First-principles data

formula; symmetry; system; experiment; theory; remark; calculated electronic band gap [eV]
rhombohedral Bi2GeTe4; R-3m, no. 166; start: r²SCAN; band gap 0.2 eV; GW (G0W0@r²SCAN); -; 0.74
monoclinic Sm2GaGe; P21/m, no. 11; -; -; DFT-r2SCAN; 4f levels left out; 0.00
monoclinic LiGaCl4; P21/c, no. 14; -; -; DFT-r2SCAN; -; 5.19
CaFeSi; Pm; no spin; -; DFT-r2SCAN; -; 0.00
monoclinic GeI2Br; C2/m, no. 12; -; -; G0W0 with spin-orbit coupling; -; 3.64
monoclinic AgBi5Nb4O18; Cm, no. 8; -; -; DFT-HSE06; -; 3.45
α-ZnP2O6; -; -; -; DFT-HSE06; -; 7.08
rhombohedral HgGaSbTe; R3m, no. 160; -; -; DFT-HSE06; without spin-orbit coupling; 0.23
orthorhombic Sr2LaGaO5; Fmmm, no. 69; -; -; DFT-r2SCAN; -; 3.96
monoclinic Cd2ZnTe3; Cc, no. 9; -; -; DFT-HSE06; -; 1.70
monoclinic Ho2C2Se; C2/c, no. 15; -; -; DFT-r2SCAN; 4f levels left out; 0.00
rhombohedral PmHO; R-3m, no. 166; -; -; DD-r²SCANH; 4f levels left out; 4.70
monoclinic Ag8In7TcTe8Se8; C2, no. 5; -; -; DFT-HSE06; -; 0.86
Y2CdS4 thiospinel; -; -; -; DFT-HSE06; -; 2.11
orthorhombic Mg2AsN3; Cmc21, no. 36; -; -; DFT-HSE06; -; 4.14
HfSnO4; P2/c; -; -; PBE0; -; 6.01